r2SCAN meta-GGA gives dilithium peroxide (Li₂O₂) (P6̄m2) a V/N of 8.2 Å³/atom. As measured, Li2O2 (P63/mmc) has a volume of 8.47 Å³/atom (diffraction).
r2SCAN meta-GGA gives PaKGeO₅ (C2/c) an occupation n_4s per Ge atom of 0.6, a normalized first moment of the occupied Ge 4s projected density of states about the VBM of -6.74 eV, an occupation n_4p per Ge atom of 0.9, a normalized first moment of the occupied Ge 4p projected density of states about the VBM of -3.52 eV, an occupation n_2p per O atom of 4.8 and a normalized first moment of the occupied O 2p projected density of states about the VBM of -1.82 eV.
r2SCAN meta-GGA gives TiSc₃Sb₄ (Cmmm) a magnitude of ms(Ti) with SOC of 0.66 μ_B.
r2SCAN meta-GGA predicts that PdRh₂LaB (P4/mmm) has a CIELAB lightness of 79, a CIELAB red-green coordinate a* of -2, a CIE b* of 4 and a chroma (C*ab) of 5.
r2SCAN+rVV10 gives C15H14F3N3O3 (P-1) an average Bader volume of C of 8.4 Å^3, an average Bader volume of H of 6.6 Å^3, an average Bader volume of O of 14.9 Å^3, an average Bader volume of N of 14.4 Å^3 and an average Bader volume of F of 15.3 Å^3.
r2SCAN meta-GGA predicts that SnCo₄U (F4̄3m) has a calculated electronic band gap Eg with SOC included of 0.00 eV.
r2SCAN meta-GGA gives SnGaPdIrSr (P4/nmm) a calculated electronic band gap Eg with SOC included of 0.00 eV.
r2SCAN meta-GGA predicts that PtCa₂BaO₅ (Immm) has a rigidity modulus of 72.4 GPa, a Young's modulus of 183 GPa, a Poisson's ratio (μ) of 0.27, a mass per unit volume of 6.46 g cm⁻³, a bulk modulus of 129 GPa and an A^U of 0.91.